Simulation summary

formula	space group	system	method	remark	result	experiment
WTa2S4Se2	P-6m2	-1.5% biaxial strain in the (0001) plane	r2SCAN+D3(BJ)	-	lattice constant a 3.265 Å; lattice constant c 19.29 Å; density 7.760 g/cm³; mean distance to the nearest neighbour 2.476 Å; shortest distance from Ta to its first shell of neighbours 2.451 Å; longest distance from Ta to its first shell of neighbours 2.455 Å	-
NiBiO3	R3c, #161	uniaxial strain ε = +1% along [0001]	r²SCAN	-	lattice constant a 5.420 Å; lattice constant c 13.36 Å; density 9.253 g/cm³; mean distance to the nearest neighbour 2.017 Å; shortest distance from Ni to its first shell of neighbours 1.936 Å; longest distance from Ni to its first shell of neighbours 1.964 Å	-
1T-TaTe2	P-3m1, #164	-	r2SCAN+rVV10	-	lattice constant a 3.708 Å; lattice constant c 6.941 Å; density 8.763 g/cm³; mean distance to the nearest neighbour 2.795 Å	TaTe2 (P-3m1): a = 3.7 Å (film, 1 layer, RHEED at room temperature); TaTe2 (phase not stated): density 9.4 g/cm³ (monoclinic)
Zn17Y2	R-3m, #166	under biaxial strain of -1.2% in the (0001) plane	r²SCAN	-	lattice constant a 8.760 Å; lattice constant c 13.03 Å; density 7.418 g/cm³; mean distance to the nearest neighbour 2.587 Å; shortest distance from Zn to its first shell of neighbours 2.492 Å; longest distance from Zn to its first shell of neighbours 3.096 Å	unstrained Zn17Y2 (R-3m): a = 8.971, c = 13.139 Å (single crystal, single-crystal diffraction)
WMoRb2Cl12	R-3m, #166	under biaxial strain of +1.5% in the (0001) plane	r²SCAN	-	lattice constant a 9.678 Å; lattice constant c 17.13 Å; density 3.141 g/cm³; mean distance to the nearest neighbour 2.471 Å; shortest distance from Cl to its first shell of neighbours 2.316 Å; longest distance from Cl to its first shell of neighbours 2.357 Å	-
Mg4ZnSSe4	P1	-3% uniaxial strain along [001]	HSE06	-	lattice constant a 5.896 Å; lattice constant b 7.203 Å; lattice constant c 6.936 Å; density 3.448 g/cm³; mean distance to the nearest neighbour 2.462 Å; shortest distance from S to its first shell of neighbours 2.371 Å	-
In4NSb3	I222, #23	8 GPa	PBEsol	-	lattice constant a 3.137 Å; lattice constant b 7.508 Å; lattice constant c 14.36 Å; density 8.232 g/cm³; mean distance to the nearest neighbour 2.472 Å; shortest distance from Sb to its first shell of neighbours 2.866 Å	-
CSe2	Pnma, #62	-	r2SCAN+D3(BJ)	doubtful	lattice constant a 8.696 Å	-
C6H3F3	C2/c	-	r2SCAN+D3(BJ)	-	lattice constant a 8.130 Å; lattice constant b 10.76 Å; lattice constant c 7.127 Å; density 1.702 g/cm³; mean distance to the nearest neighbour 1.210 Å; β of the conventional cell 124.2 °	a = 7.424, b = 11.59, c = 7.047 Å (single crystal, 233 K, single-crystal X-ray diffraction, on the paper's own axes)
Zn4MgO5	Immm, #71	-	r²SCAN	-	lattice constant a 3.016 Å; lattice constant b 4.261 Å; lattice constant c 15.07 Å; density 6.276 g/cm³; mean distance to the nearest neighbour 2.122 Å; shortest distance from Zn to its first shell of neighbours 2.129 Å	-
Ni4In	Immm, #71	ferromagnetic	r²SCAN	-	lattice constant a 2.841 Å; lattice constant b 3.200 Å; lattice constant c 13.61 Å; density 9.383 g/cm³; mean distance to the nearest neighbour 2.459 Å	-
CaCrNiAs2	I-4m2	spins parallel	PBEsol	-	lattice constant a 3.853 Å; lattice constant c 11.62 Å; density 5.786 g/cm³; mean distance to the nearest neighbour 2.518 Å	-